Calculated properties

C12H10Cl2ZnN2O4 (P-1) was studied in GW (G0W0@r2SCAN), where its calculated smallest valence-to-conduction band gap at the same k-point equals 5.557 eV.
Cr2PdS6 (P-31m) (2 GPa) was studied in PBEsol, where its atomic volume equals 15.8 Å³/atom.
Within optB86b-vdW, Na2MgH4 (I4/mmm) is found to have a ΔHf of -0.26 eV per atom.
PtCu2Al (P4/mmm) was studied in EAM (force field) (remark: doubtful: it relaxed to a cell whose proportions differ from the given one's by over 8%), where its second-order elastic constant C44 equals 62.22 GPa, its ν_VRH equals 0.369, its aggregate compressional wave velocity VP equals 3.982 km/s, its polycrystalline transverse sound velocity equals 1.814 km/s and its θD^el equals 257.8 K.
Hf2Zr2S7Se (P3m1) (+1% uniaxial strain along [0001]) was studied in mTASK, where its effective mass of electrons equals 0.71 m0.
Within LDA, CrPt6Cu (Fm-3m) (2 GPa) is found to have a D(E) averaged from about 0.2 eV below to about 0.2 eV above EF of 1.098 states/eV per atom, a spin polarization near the Fermi level of 21.92 % and a maximum atom-resolved spin moment of 2.411 μB.
Experiment gives unstrained CdAs2 (I4122) a hole mass of 0.346 m_e (in the basal plane, cyclotron resonance). Within r2SCAN, cadmium diarsenide (I4122) (under biaxial strain of +0.8% in the (100) plane) (remark: doubtful) is found to have a direction-averaged hole mass mh (harmonic mean) of 0.208 m0.
Within HSE06, Ba2Au2Zn (C2/m) (under biaxial strain of -0.8% in the (001) plane) is found to have an atomic volume of 31.0 Å³/atom.